Relaxed structures from a DFT study of Br on O's site in MoO3 (Pnma)

They can include metastable forms and reference structures, such as a clean host or a free molecule. Learned potentials proposed many of the starting structures, and made any amorphous part.

A periodic cell (BrMo32O95, charge +1), relaxed in r2SCAN+rVV10 with forces of up to 0.28 eV/Å left:
128
Lattice="0 7.3568 -7.8071 0 -7.3568 -7.8071 -13.7642 0 0" pbc="T T T"
Mo -5.432 0.921 -13.966
O -3.774 0.916 -13.791
O -5.965 -0.918 -13.66
O -1.353 -0.933 -13.685
O -7.768 0.92 -13.665
Br -12.642 0.529 -13.625
O -9.959 -0.87 -13.54
Mo -8.304 -0.914 -13.354
Mo -1.473 2.737 -11.975
Mo -1.531 -0.933 -11.947
O -5.65 -2.758 -11.783
O -3.18 -0.951 -11.762
O -5.648 0.924 -11.781
O -3.127 2.773 -11.836
O -0.908 -2.755 -11.676
O -12.835 2.706 -11.664
O -10.67 -2.705 -11.589
O -8.107 -0.916 -11.626
O -0.984 0.896 -11.609
O -8.123 2.756 -11.633
Mo -12.318 -2.733 -11.379
O -12.837 -0.894 -11.411
O -10.624 0.96 -11.336
Mo -12.276 0.956 -11.219
Mo -5.436 -2.756 -10.057
Mo -5.429 0.923 -10.056
Mo -5.437 4.597 -10.063
O -3.78 -2.773 -9.871
O -3.772 0.932 -9.877
O -3.779 4.593 -9.9
O -5.977 -4.599 -9.756
O -1.229 -4.583 -9.812
O -7.776 -2.749 -9.76
O -1.264 -0.956 -9.767
O -5.962 -0.914 -9.755
O -7.805 0.922 -9.756
O -5.971 2.759 -9.754
O -1.222 2.768 -9.784
O -7.783 4.595 -9.762
O -9.967 -4.537 -9.702
O -12.508 -2.876 -9.653
O -12.52 4.504 -9.684
O -9.982 -0.935 -9.585
O -9.981 2.787 -9.577
Mo -8.312 -4.587 -9.473
O -12.65 0.992 -9.501
Mo -8.318 -0.918 -9.447
Mo -8.317 2.765 -9.445
Mo -12.225 -6.397 -8.167
Mo -1.479 -4.605 -8.079
Mo -1.473 2.76 -8.057
Mo -1.505 6.421 -8.106
O -10.579 -6.381 -8.029
Mo -1.48 -0.936 -8.041
O -12.781 6.425 -8.046
O -3.158 6.41 -7.962
O -0.959 -6.463 -7.88
O -5.652 -6.437 -7.885
O -3.131 -4.585 -7.929
O -5.668 -2.76 -7.88
O -3.133 -0.951 -7.881
O -5.659 0.919 -7.878
O -3.127 2.782 -7.92
O -5.655 4.602 -7.883
O -12.795 -4.635 -7.823
O -0.901 -2.786 -7.756
O -12.807 -0.927 -7.805
O -0.958 0.913 -7.756
O -0.908 4.608 -7.77
O -8.133 -4.6 -7.744
O -8.083 -0.918 -7.726
O -12.826 2.758 -7.675
O -8.078 2.761 -7.724
O -8.121 6.443 -7.746
O -10.646 -2.766 -7.633
Mo -12.304 0.934 -7.581
O -10.65 0.938 -7.628
O -10.656 4.617 -7.644
Mo -12.3 -2.764 -7.49
Mo -12.31 4.654 -7.502
Mo -5.438 -2.763 -6.156
Mo -5.435 0.919 -6.154
Mo -5.43 4.599 -6.158
O -3.781 -2.778 -5.991
O -3.777 0.923 -5.983
O -3.774 4.604 -5.989
O -1.217 -4.667 -5.899
O -5.977 -4.599 -5.856
O -7.815 -2.769 -5.861
O -5.97 -0.922 -5.85
O -1.193 -0.95 -5.894
O -7.799 0.92 -5.857
O -5.965 2.761 -5.855
O -1.238 2.773 -5.892
O -7.793 4.606 -5.863
O -12.553 -2.806 -5.766
O -12.648 0.832 -5.793
O -12.561 4.768 -5.771
O -9.991 -4.678 -5.73
O -9.983 -0.917 -5.723
O -9.979 2.773 -5.721
Mo -8.331 -4.61 -5.552
Mo -8.321 -0.924 -5.559
Mo -8.316 2.765 -5.56
Mo -1.479 -0.941 -4.17
Mo -1.486 2.762 -4.165
O -3.134 -0.958 -4.059
O -5.667 -2.763 -3.98
Mo -12.296 0.929 -3.962
O -5.665 0.921 -3.981
O -12.812 2.753 -3.981
O -3.139 2.783 -4.021
O -0.898 -2.787 -3.892
O -12.81 -0.925 -3.868
O -10.645 0.928 -3.887
O -0.964 0.91 -3.906
O -10.656 -2.799 -3.787
O -8.09 -0.924 -3.838
O -8.08 2.768 -3.84
Mo -12.307 -2.779 -3.598
Mo -5.436 0.921 -2.257
O -3.777 0.919 -2.097
O -12.664 0.966 -2.086
O -1.263 -0.969 -2.03
O -5.973 -0.917 -1.954
O -7.806 0.922 -1.966
O -9.977 -0.953 -1.875
Mo -8.318 -0.923 -1.664

A periodic cell (BrMo32O95, charge -1), relaxed in r2SCAN+rVV10 with forces of up to 0.29 eV/Å left:
128
Lattice="0 7.3568 -7.8071 0 -7.3568 -7.8071 -13.7642 0 0" pbc="T T T"
Mo -5.4 0.918 -13.965
O -3.747 0.915 -13.786
O -5.93 -0.922 -13.659
O -1.229 -0.893 -13.721
O -7.742 0.919 -13.66
Br -12.068 0.952 -13.626
O -9.915 -0.936 -13.533
Mo -8.264 -0.926 -13.357
Mo -1.461 -0.917 -11.995
Mo -1.462 2.752 -11.995
O -5.61 -2.757 -11.785
O -3.125 -0.909 -11.836
O -5.625 0.921 -11.783
O -3.126 2.745 -11.842
O -0.969 -2.744 -11.679
O -0.949 0.918 -11.671
O -10.686 -2.746 -11.636
O -8.056 -0.924 -11.627
O -8.05 2.762 -11.625
Mo -12.346 -2.758 -11.463
O -12.944 -0.896 -11.539
O -12.946 2.733 -11.509
Mo -12.383 0.916 -11.192
O -10.718 0.914 -11.089
Mo -5.391 -2.757 -10.058
Mo -5.385 0.919 -10.058
Mo -5.391 4.594 -10.057
O -3.737 -2.759 -9.876
O -3.731 0.92 -9.896
O -3.737 4.592 -9.873
O -5.925 -4.601 -9.756
O -1.312 -4.606 -9.836
O -7.698 -2.755 -9.761
O -5.917 -0.915 -9.754
O -1.29 -0.903 -9.782
O -7.789 0.918 -9.755
O -1.298 2.737 -9.782
O -7.697 4.59 -9.76
O -9.918 -4.46 -9.688
O -12.531 -2.747 -9.69
O -5.917 2.752 -9.748
O -12.529 4.606 -9.685
O -9.928 -1.027 -9.592
O -9.928 2.862 -9.592
Mo -8.276 -4.585 -9.474
O -12.845 0.903 -9.482
Mo -8.277 -0.934 -9.45
Mo -8.277 2.769 -9.449
Mo -12.374 -6.441 -8.255
O -10.712 -6.443 -8.348
Mo -1.497 -4.596 -8.102
Mo -1.499 -0.919 -8.06
Mo -1.499 2.755 -8.059
Mo -1.494 6.433 -8.101
O -12.917 -4.606 -7.96
O -5.623 -6.441 -7.885
O -3.154 -4.616 -7.9
O -5.616 -2.759 -7.88
O -3.162 -0.925 -7.899
O -5.613 0.917 -7.88
O -3.162 2.761 -7.891
O -5.619 4.6 -7.879
O -12.919 6.446 -7.932
O -3.152 6.451 -7.904
O -0.962 -6.437 -7.837
O -0.988 -2.775 -7.8
O -10.67 0.915 -7.767
O -0.985 4.609 -7.8
O -8.075 -4.603 -7.743
O -10.682 -2.769 -7.654
O -12.905 -0.959 -7.686
O -8.037 -0.921 -7.723
O -1.009 0.917 -7.704
O -12.901 2.792 -7.705
O -8.038 2.758 -7.722
O -8.08 6.441 -7.743
Mo -12.346 -2.785 -7.557
Mo -12.326 0.917 -7.629
Mo -12.345 4.618 -7.558
O -10.681 4.608 -7.649
Mo -5.386 -2.756 -6.156
Mo -5.391 0.92 -6.152
Mo -5.388 4.596 -6.155
O -3.732 -2.771 -5.987
O -3.738 0.917 -5.968
O -3.734 4.612 -5.987
O -5.926 -4.597 -5.858
O -1.224 -4.627 -5.914
O -7.741 -2.754 -5.864
O -1.282 -0.984 -5.907
O -7.74 0.918 -5.861
O -5.917 2.761 -5.851
O -1.272 2.818 -5.906
O -7.752 4.593 -5.863
O -12.592 -2.912 -5.79
O -5.915 -0.921 -5.848
O -12.549 0.925 -5.804
O -12.594 4.728 -5.789
O -9.905 -4.564 -5.728
O -9.941 -0.89 -5.724
O -9.945 2.721 -5.727
Mo -8.286 -0.918 -5.564
Mo -8.289 2.754 -5.566
Mo -8.255 -4.592 -5.549
Mo -1.502 -0.936 -4.184
Mo -1.501 2.77 -4.185
O -5.607 -2.768 -3.977
O -3.164 -0.952 -4.024
Mo -12.321 0.917 -3.974
O -5.635 0.921 -3.979
O -1.02 0.917 -3.984
O -3.164 2.784 -4.032
O -0.968 -2.777 -3.871
O -12.902 -0.96 -3.948
O -12.9 2.792 -3.931
O -10.688 -2.776 -3.827
O -8.04 -0.928 -3.841
O -8.045 2.765 -3.842
Mo -12.347 -2.763 -3.652
O -10.675 0.914 -3.749
Mo -5.396 0.919 -2.255
O -12.89 0.905 -2.145
O -3.741 0.919 -2.099
O -5.925 -0.917 -1.953
O -1.304 -0.918 -2.027
O -7.792 0.918 -1.97
O -9.917 -1.065 -1.885
Mo -8.276 -0.937 -1.667

A periodic cell (BrMo32O95, atomic moments summing to 0.9 μB), relaxed in r2SCAN+rVV10 with forces of up to 0.29 eV/Å left:
128
Lattice="0 7.3568 -7.8071 0 -7.3568 -7.8071 -13.7642 0 0" pbc="T T T"
Mo -5.4 0.918 -13.969
O -3.745 0.916 -13.793
O -5.932 -0.921 -13.662
O -1.232 -0.898 -13.724
O -7.75 0.919 -13.658
Br -12.026 0.947 -13.632
O -9.911 -0.96 -13.526
Mo -8.257 -0.928 -13.352
Mo -1.474 -0.918 -11.997
Mo -1.474 2.754 -11.996
O -5.609 -2.757 -11.787
O -3.132 -0.915 -11.843
O -5.624 0.921 -11.787
O -3.133 2.75 -11.846
O -0.956 -2.745 -11.678
O -0.945 0.918 -11.678
O -10.694 -2.741 -11.619
O -12.918 -0.893 -11.559
O -8.055 -0.924 -11.623
O -8.051 2.763 -11.623
O -12.922 2.729 -11.534
Mo -12.348 -2.759 -11.423
Mo -12.398 0.915 -11.182
O -10.736 0.915 -11.076
Mo -5.391 -2.757 -10.062
Mo -5.386 0.919 -10.062
Mo -5.391 4.594 -10.061
O -3.735 -2.761 -9.882
O -3.73 0.919 -9.901
O -3.735 4.594 -9.879
O -5.927 -4.601 -9.758
O -1.306 -4.606 -9.837
O -7.698 -2.755 -9.76
O -5.918 -0.914 -9.756
O -1.287 -0.904 -9.785
O -7.789 0.918 -9.754
O -1.293 2.738 -9.784
O -5.918 2.752 -9.751
O -7.697 4.59 -9.759
O -9.916 -4.462 -9.687
O -12.54 -2.75 -9.681
O -12.539 4.607 -9.677
O -9.928 -1.026 -9.589
O -9.928 2.861 -9.588
Mo -8.27 -4.585 -9.471
O -12.877 0.906 -9.488
Mo -8.273 -0.934 -9.447
Mo -8.273 2.769 -9.446
O -10.724 -6.442 -8.366
Mo -12.382 -6.442 -8.256
Mo -1.507 -4.596 -8.102
Mo -1.514 -0.92 -8.062
Mo -1.514 2.755 -8.06
Mo -1.506 6.433 -8.1
O -12.897 -4.605 -7.957
O -5.624 -6.441 -7.888
O -3.161 -4.611 -7.912
O -5.613 -2.759 -7.883
O -3.173 -0.93 -7.912
O -5.612 0.917 -7.883
O -3.173 2.766 -7.904
O -5.617 4.6 -7.883
O -12.897 6.442 -7.933
O -3.161 6.447 -7.916
O -0.955 -6.438 -7.835
O -0.974 -2.774 -7.801
O -10.683 0.917 -7.78
O -0.973 4.609 -7.8
O -8.077 -4.602 -7.741
O -12.884 -0.95 -7.713
O -8.037 -0.921 -7.722
O -1.011 0.917 -7.703
O -12.881 2.783 -7.729
O -8.037 2.758 -7.721
O -8.081 6.44 -7.741
O -10.693 -2.775 -7.64
Mo -12.334 0.917 -7.621
O -10.691 4.609 -7.636
Mo -12.351 -2.789 -7.517
Mo -12.35 4.62 -7.516
Mo -5.387 -2.756 -6.16
Mo -5.389 0.92 -6.157
Mo -5.389 4.596 -6.159
O -3.731 -2.772 -5.99
O -3.733 0.918 -5.977
O -3.733 4.613 -5.991
O -5.929 -4.597 -5.86
O -1.229 -4.622 -5.916
O -7.735 -2.752 -5.862
O -1.275 -0.986 -5.909
O -5.914 -0.919 -5.85
O -7.74 0.918 -5.861
O -5.916 2.76 -5.854
O -1.266 2.819 -5.909
O -7.744 4.591 -5.862
O -12.601 -2.904 -5.78
O -12.552 0.925 -5.807
O -12.602 4.722 -5.778
O -9.902 -4.544 -5.724
O -9.94 -0.891 -5.724
O -9.943 2.723 -5.726
Mo -8.28 -0.918 -5.562
Mo -8.283 2.754 -5.562
Mo -8.25 -4.589 -5.545
Mo -1.512 -0.935 -4.186
Mo -1.511 2.771 -4.186
O -5.606 -2.767 -3.98
O -12.882 -0.953 -3.952
O -3.17 -0.951 -4.034
Mo -12.323 0.916 -3.97
O -5.63 0.921 -3.983
O -1.012 0.917 -3.988
O -3.17 2.786 -4.042
O -0.956 -2.776 -3.869
O -12.88 2.785 -3.935
O -10.697 -2.78 -3.811
O -8.042 -0.927 -3.84
O -8.045 2.764 -3.841
O -10.682 0.914 -3.745
Mo -12.35 -2.763 -3.614
Mo -5.397 0.919 -2.259
O -12.908 0.905 -2.14
O -3.74 0.919 -2.1
O -5.927 -0.917 -1.956
O -1.299 -0.918 -2.027
O -7.791 0.918 -1.968
O -9.915 -1.062 -1.883
Mo -8.27 -0.938 -1.664

A periodic cell (BrMo32O95, charge +3), relaxed in r2SCAN+rVV10 with forces of up to 0.27 eV/Å left:
128
Lattice="0 7.3568 -7.8071 0 -7.3568 -7.8071 -13.7642 0 0" pbc="T T T"
Mo -5.455 0.883 -13.952
O -3.804 0.984 -13.79
O -5.941 -0.944 -13.668
O -1.255 -0.884 -13.723
O -7.853 0.878 -13.642
Br -11.232 1.09 -13.614
O -9.885 -1.218 -13.484
Mo -8.232 -1.041 -13.331
Mo -1.492 -0.888 -11.993
Mo -1.467 2.784 -11.993
O -5.599 -2.773 -11.784
O -3.143 -0.893 -11.842
O -12.745 -0.795 -11.782
O -5.679 0.907 -11.785
O -3.119 2.772 -11.847
O -0.906 -2.698 -11.668
O -0.889 0.944 -11.721
O -8.216 2.721 -11.693
O -10.685 -2.76 -11.578
O -8.033 -0.965 -11.613
O -12.84 2.75 -11.618
Mo -12.33 -2.693 -11.402
Mo -12.379 0.968 -11.144
O -10.726 1.002 -10.927
Mo -5.413 -2.776 -10.057
Mo -5.414 0.901 -10.06
Mo -5.42 4.583 -10.065
O -3.76 -2.774 -9.852
O -3.758 0.929 -9.918
O -3.763 4.582 -9.911
O -5.965 -4.622 -9.758
O -1.268 -4.59 -9.822
O -1.247 -0.863 -9.795
O -5.97 2.733 -9.758
O -1.257 2.76 -9.787
O -7.706 4.57 -9.756
O -9.935 -4.417 -9.729
O -7.71 -2.772 -9.736
O -12.55 -2.66 -9.678
O -5.941 -0.932 -9.738
O -7.828 0.908 -9.742
O -12.523 4.72 -9.664
O -9.935 -1.05 -9.607
O -9.914 2.921 -9.561
Mo -8.3 -4.592 -9.476
O -12.951 0.881 -9.515
Mo -8.283 -0.947 -9.424
Mo -8.264 2.764 -9.387
O -10.718 -6.385 -8.486
Mo -12.369 -6.402 -8.275
Mo -1.511 -4.575 -8.089
Mo -1.516 -0.899 -8.07
Mo -1.502 2.788 -8.062
Mo -1.521 6.466 -8.078
O -5.684 -6.436 -7.865
O -12.824 -4.609 -7.864
O -3.16 -4.596 -7.931
O -5.676 -2.819 -7.851
O -3.168 -0.937 -7.945
O -10.718 0.946 -7.896
O -5.623 0.886 -7.874
O -3.155 2.797 -7.917
O -5.598 4.565 -7.877
O -3.173 6.461 -7.939
O -0.921 -6.411 -7.794
O -0.929 -2.748 -7.81
O -12.86 2.787 -7.806
O -0.91 4.653 -7.804
O -8.193 -4.639 -7.728
O -12.851 -0.884 -7.704
O -8.089 -0.947 -7.692
O -0.996 0.944 -7.688
O -8.048 2.735 -7.675
O -8.104 6.409 -7.72
O -12.754 6.563 -7.669
O -10.688 -2.748 -7.601
Mo -12.35 0.952 -7.619
O -10.692 4.572 -7.624
Mo -12.346 -2.746 -7.48
Mo -12.34 4.636 -7.472
Mo -5.382 0.882 -6.152
Mo -5.362 4.552 -6.157
Mo -5.428 -2.774 -6.135
O -3.775 -2.826 -5.994
O -3.728 0.86 -5.989
O -3.708 4.613 -5.988
O -1.217 -4.573 -5.914
O -7.984 -2.828 -5.861
O -1.277 -0.969 -5.907
O -1.231 2.862 -5.901
O -10.151 -4.855 -5.82
O -6.162 -4.621 -5.827
O -12.606 -2.826 -5.766
O -5.972 -0.974 -5.85
O -7.751 0.897 -5.845
O -12.439 1.013 -5.805
O -5.879 2.717 -5.847
O -7.674 4.529 -5.849
O -12.582 4.615 -5.752
O -10.009 -0.779 -5.692
O -9.948 2.706 -5.689
Mo -8.242 -4.638 -5.587
Mo -8.35 -0.899 -5.556
Mo -8.286 2.717 -5.533
Mo -1.513 -0.911 -4.181
Mo -1.5 2.804 -4.178
O -5.672 -2.806 -3.987
O -12.83 -0.884 -3.984
O -3.163 -0.948 -4.023
O -5.636 0.88 -3.985
O -0.979 0.945 -4.001
Mo -12.336 0.961 -3.953
O -3.153 2.803 -4.047
O -0.904 -2.745 -3.855
O -12.846 2.783 -3.862
O -10.696 -2.788 -3.834
O -8.082 -0.963 -3.849
O -8.038 2.741 -3.818
Mo -12.34 -2.722 -3.585
O -10.714 0.953 -3.637
Mo -5.421 0.908 -2.26
O -12.96 0.859 -2.105
O -3.767 0.925 -2.084
O -1.259 -0.877 -2.001
O -7.833 0.899 -1.962
O -9.931 -1.092 -1.865
O -5.952 -0.935 -1.945
Mo -8.285 -0.955 -1.642

A periodic cell (BrMo32O95, charge +2, atomic moments summing to 0.8 μB), relaxed in r2SCAN+rVV10 with forces of up to 0.33 eV/Å left:
128
Lattice="0 7.3568 -7.8071 0 -7.3568 -7.8071 -13.7642 0 0" pbc="T T T"
Mo -5.43 0.909 -13.963
O -3.774 0.952 -13.794
O -5.936 -0.933 -13.666
O -1.24 -0.897 -13.722
Br -11.591 0.942 -13.621
O -7.796 0.897 -13.644
O -9.879 -1.135 -13.491
Mo -8.224 -0.988 -13.333
Mo -1.487 -0.904 -11.993
Mo -1.478 2.775 -11.993
O -5.601 -2.763 -11.784
O -3.139 -0.897 -11.845
O -5.646 0.911 -11.784
O -3.128 2.76 -11.84
O -0.928 -2.723 -11.666
O -12.829 -0.847 -11.676
O -0.898 0.936 -11.718
O -10.693 -2.75 -11.584
O -8.029 -0.943 -11.611
O -12.864 2.744 -11.602
O -8.141 2.741 -11.65
Mo -12.34 -2.728 -11.395
Mo -12.402 0.948 -11.153
O -10.744 0.962 -10.998
Mo -5.399 -2.763 -10.058
Mo -5.402 0.913 -10.06
Mo -5.411 4.59 -10.062
O -3.742 -2.762 -9.87
O -3.744 0.926 -9.905
O -3.752 4.593 -9.896
O -5.941 -4.611 -9.761
O -1.283 -4.599 -9.822
O -1.264 -0.872 -9.792
O -5.949 2.744 -9.755
O -1.266 2.747 -9.786
O -7.708 4.581 -9.75
O -9.921 -4.426 -9.687
O -7.698 -2.759 -9.748
O -12.554 -2.717 -9.67
O -5.928 -0.921 -9.745
O -7.806 0.915 -9.745
O -12.535 4.663 -9.663
O -9.929 -1.035 -9.602
O -9.927 2.887 -9.565
Mo -8.276 -4.585 -9.467
O -12.93 0.909 -9.498
Mo -8.273 -0.939 -9.432
Mo -8.27 2.767 -9.414
O -10.748 -6.396 -8.446
Mo -12.4 -6.402 -8.273
Mo -1.523 -4.578 -8.088
Mo -1.525 -0.904 -8.066
Mo -1.522 2.775 -8.062
Mo -1.52 6.451 -8.082
O -5.652 -6.44 -7.879
O -12.849 -4.601 -7.878
O -3.173 -4.598 -7.93
O -5.643 -2.785 -7.874
O -3.177 -0.936 -7.932
O -5.619 0.902 -7.877
O -3.174 2.789 -7.925
O -5.607 4.58 -7.878
O -3.17 6.453 -7.928
O -0.932 -6.417 -7.797
O -0.946 -2.755 -7.807
O -10.708 0.93 -7.844
O -12.858 2.775 -7.772
O -0.935 4.631 -7.803
O -12.826 6.508 -7.797
O -8.103 -4.619 -7.736
O -12.866 -0.897 -7.73
O -8.067 -0.933 -7.705
O -1.01 0.936 -7.687
O -8.045 2.743 -7.696
O -8.094 6.427 -7.726
O -10.696 -2.74 -7.611
Mo -12.346 0.942 -7.613
O -10.696 4.597 -7.619
Mo -12.35 -2.752 -7.48
Mo -12.346 4.634 -7.479
Mo -5.423 -2.774 -6.152
Mo -5.39 0.895 -6.154
Mo -5.378 4.572 -6.157
O -3.767 -2.811 -5.985
O -3.732 0.887 -5.983
O -3.721 4.611 -5.987
O -1.229 -4.583 -5.915
O -7.832 -2.789 -5.857
O -1.274 -0.979 -5.905
O -1.258 2.847 -5.903
O -7.698 4.553 -5.851
O -9.996 -4.694 -5.793
O -6.031 -4.612 -5.843
O -12.606 -2.824 -5.761
O -5.948 -0.948 -5.849
O -7.746 0.901 -5.846
O -12.488 0.963 -5.801
O -5.899 2.734 -5.847
O -12.596 4.656 -5.756
O -9.973 -0.845 -5.7
O -9.942 2.705 -5.704
Mo -8.284 -4.623 -5.558
Mo -8.31 -0.924 -5.55
Mo -8.277 2.728 -5.543
Mo -1.525 -0.923 -4.181
Mo -1.522 2.788 -4.18
O -5.645 -2.781 -3.978
O -3.176 -0.956 -4.032
O -12.843 -0.898 -3.951
Mo -12.34 0.937 -3.953
O -5.632 0.897 -3.98
O -1.002 0.933 -3.999
O -3.174 2.794 -4.041
O -0.921 -2.756 -3.854
O -12.854 2.769 -3.903
O -10.695 -2.793 -3.81
O -8.064 -0.947 -3.834
O -8.042 2.752 -3.825
O -10.713 0.937 -3.66
Mo -12.34 -2.748 -3.584
Mo -5.409 0.912 -2.257
O -12.973 0.906 -2.122
O -3.751 0.915 -2.091
O -1.274 -0.888 -2.007
O -7.816 0.909 -1.962
O -9.929 -1.071 -1.865
O -5.946 -0.925 -1.945
Mo -8.279 -0.942 -1.647

A periodic cell (BrMo32O95, charge +1), relaxed in r2SCAN+rVV10 with forces of up to 0.14 eV/Å left:
128
Lattice="0 7.3568 -7.8071 0 -7.3568 -7.8071 -13.7642 0 0" pbc="T T T"
Mo -5.399 0.92 -13.979
O -3.741 0.919 -13.816
O -5.928 -0.92 -13.672
O -1.296 -0.912 -13.75
O -7.775 0.92 -13.666
O -12.697 0.923 -13.597
O -9.905 -0.997 -13.47
Mo -8.243 -0.941 -13.333
Mo -1.502 -0.923 -12.017
Mo -1.502 2.764 -12.016
O -5.599 -2.752 -11.796
O -3.154 -0.916 -11.842
O -5.621 0.922 -11.798
O -3.154 2.755 -11.841
O -0.969 -2.757 -11.713
O -12.916 -0.913 -11.695
O -0.954 0.92 -11.71
O -12.916 2.753 -11.692
O -10.722 -2.741 -11.56
O -8.017 -0.916 -11.614
O -10.757 0.919 -11.635
O -8.018 2.756 -11.613
Mo -12.374 -2.757 -11.391
Mo -12.401 0.92 -11.358
Mo -5.377 -2.746 -10.073
Mo -5.379 0.92 -10.074
Mo -5.377 4.585 -10.074
O -3.719 -2.75 -9.9
O -3.721 0.92 -9.921
O -3.719 4.589 -9.9
O -5.917 -4.592 -9.772
O -1.305 -4.586 -9.827
O -7.707 -2.734 -9.774
O -5.909 -0.912 -9.758
O -1.264 -0.91 -9.832
O -7.754 0.92 -9.751
O -1.265 2.749 -9.833
O -5.908 2.752 -9.754
O -7.707 4.573 -9.774
O -9.883 -4.504 -9.709
O -12.604 -2.765 -9.663
O -12.605 4.61 -9.663
O -9.939 -0.923 -9.628
O -12.546 0.918 -9.633
O -9.94 2.763 -9.625
Mo -8.228 -4.567 -9.491
Mo -8.282 -0.913 -9.452
Mo -8.282 2.753 -9.451
Mo -1.558 -4.55 -8.111
Mo -1.512 -0.896 -8.11
Mo -1.512 2.736 -8.111
Mo -1.558 6.389 -8.111
O -3.211 -4.582 -7.954
O -3.166 -0.883 -7.959
O -3.166 2.722 -7.958
O -3.211 6.42 -7.955
O -5.629 -6.44 -7.895
O -5.608 -2.755 -7.894
O -5.612 0.917 -7.894
O -5.608 4.599 -7.895
O -0.988 -6.437 -7.817
O -12.986 -4.599 -7.8
O -8.063 -4.58 -7.753
O -1 -2.743 -7.801
O -12.871 -0.917 -7.786
O -0.94 0.92 -7.795
O -12.871 2.756 -7.79
O -0.999 4.583 -7.8
O -12.983 6.438 -7.797
O -8.063 6.42 -7.753
Br -10.387 -6.435 -7.696
O -10.728 -2.813 -7.661
O -8.069 -0.928 -7.725
O -8.067 2.768 -7.725
O -10.727 4.649 -7.661
O -10.672 0.921 -7.63
Mo -12.676 -6.437 -7.494
Mo -12.38 -2.744 -7.494
Mo -12.327 0.921 -7.472
Mo -12.379 4.583 -7.494
Mo -5.387 -2.751 -6.171
Mo -5.385 0.92 -6.17
Mo -5.387 4.591 -6.171
O -3.728 -2.752 -6.002
O -3.729 0.919 -6.001
O -3.729 4.592 -6.002
O -5.928 -4.597 -5.869
O -1.296 -4.606 -5.941
O -7.723 -2.751 -5.859
O -5.916 -0.917 -5.863
O -1.264 -0.912 -5.941
O -7.763 0.919 -5.873
O -5.917 2.757 -5.868
O -1.263 2.752 -5.94
O -7.724 4.591 -5.86
O -12.605 -2.775 -5.771
O -12.604 4.611 -5.771
O -9.904 -4.517 -5.664
O -9.947 -0.936 -5.693
O -12.565 0.923 -5.75
O -9.947 2.776 -5.696
Mo -8.285 -0.917 -5.562
Mo -8.285 2.755 -5.564
Mo -8.242 -4.576 -5.526
Mo -1.497 -0.914 -4.217
Mo -1.497 2.756 -4.216
O -3.152 -0.913 -4.055
O -3.151 2.753 -4.055
O -5.599 -2.771 -3.99
O -5.615 0.922 -3.993
O -0.969 -2.757 -3.906
O -12.896 -0.92 -3.898
O -0.963 0.92 -3.896
O -12.896 2.76 -3.894
O -10.722 -2.773 -3.752
O -8.015 -0.922 -3.845
O -8.016 2.762 -3.847
O -10.707 0.92 -3.695
Mo -12.375 -2.759 -3.584
Mo -12.367 0.92 -3.585
Mo -5.394 0.92 -2.269
O -3.737 0.92 -2.095
O -5.916 -0.925 -1.969
O -1.305 -0.931 -2.02
O -7.752 0.92 -1.961
O -9.884 -1.013 -1.902
O -12.648 0.918 -1.861
Mo -8.229 -0.951 -1.684
